Simulation summary

1. Sr₂ZnBi₂ (No. 36): HISS calculated bandgap energy 0.59 eV
2. Ca₄HgO₅ (No. 87), on the lattice of Cd4HgO5: r2SCAN calculated bandgap energy 1.65 eV
3. ordered HfS₁.₅Se₀.₅ (No. 6), -1.5% biaxial strain in the (100) plane: LDA calculated bandgap energy 0.17 eV
4. LaAlSe2 (P21/m): PBEsol calculated bandgap energy 0.65 eV
5. B3N2P (I-4m2), at 5 GPa: HSE06 calculated bandgap energy 2.37 eV
6. ordered Sn₀.₄Si₀.₄Ge₀.₂ (No. 160), -0.8% uniaxial strain along [0001]: optB88-vdW calculated bandgap energy 0.00 eV
7. Zr₃Mg (No. 47): HSE06 calculated bandgap energy 0.00 eV
8. In₃Ga₂P₂Sb₃ (No. 160): LAK calculated bandgap energy 0.00 eV
9. TiTaAl2 (Cmmm): r2SCAN calculated bandgap energy 0.00 eV
10. V₂GeO (No. 160): HSE06 (remark: doubtful: the cell isn't fully relaxed) calculated bandgap energy 0.00 eV
11. NaMgAt₃ (No. 194), at 3 GPa: rev-vdW-DF2 calculated bandgap energy 1.16 eV
12. CO₂ (No. 136), at 2 GPa: TPSSh calculated bandgap energy 8.03 eV
13. SnGe₃S₂Se₂ (No. 160): HSE06 calculated bandgap energy 0.59 eV
14. Li₂H₄O₂BrI (No. 25), +0.5% uniaxial strain along [001]: evGW@r²SCAN calculated bandgap energy 7.18 eV
15. TeSe₃O₈ (No. 40): rVV10 calculated bandgap energy 2.77 eV
16. Ba₂PtI (No. 11): HSE06 calculated bandgap energy 0.00 eV
17. RbKLaYO₄ (No. 10): r2SCAN calculated bandgap energy 3.78 eV
18. Rb₄HClBr₂ (No. 10): N12-SX calculated bandgap energy 4.48 eV
19. MnNi₇ (No. 225), -2.25% biaxial strain in the (001) plane, other dimensions held: HSE06 calculated bandgap energy 0.00 eV
20. RbSnH (No. 11), on the lattice of KSnH: HSE06 calculated bandgap energy 1.03 eV
21. IrGeTe₄ (No. 2): LDA calculated bandgap energy 0.00 eV
22. Hf₃FeCo₂Pt₆ (No. 12): HISS calculated bandgap energy 0.00 eV
23. KYPo2 (P63/mmc): SG4 calculated bandgap energy 1.02 eV
24. PbGe₈Si₃ (No. 156), at 4 GPa: r2SCAN calculated bandgap energy 0.00 eV
25. AgZn₂AlSe₂S₂ (No. 42): HSE06 calculated bandgap energy 2.60 eV
26. YNbO₄ (No. 65): HSE06 calculated bandgap energy 3.88 eV [experiment: YNbO4 (C2/c): optical gap 4.3 eV (luminescence excitation spectrum)]
27. Ti₂AlN (No. 194), +1% biaxial strain in the (0001) plane, other dimensions held: HSE06 calculated bandgap energy 0.00 eV [experiment: unstrained Ti2AlN (MAX phase, P63/mmc): band gap 0 eV (a metal, no gap)]
28. Ba₂CaWO₆ (No. 12): DD-r²SCANH calculated bandgap energy 5.28 eV [experiment: Ba2CaWO6 (I4/m): optical gap 3.6 eV (at room temperature, from the onset of optical absorption)]
29. MgCd₂S₃ (No. 156), -2% biaxial strain in the (0001) plane: r²SCAN+D3(BJ)-ATM calculated bandgap energy 1.92 eV
30. Li₄CuNBrCl (No. 44): DD-PBE0 calculated bandgap energy 3.24 eV
31. In₂Al₂SbAs₃ (No. 115), -0.75% uniaxial strain along [001]: SCAN0 calculated bandgap energy 1.93 eV
32. ordered Ge₀.₃₇₅Si₀.₆₂₅ (No. 160), -1.6% uniaxial strain along [0001]: HSE12s calculated bandgap energy 0.90 eV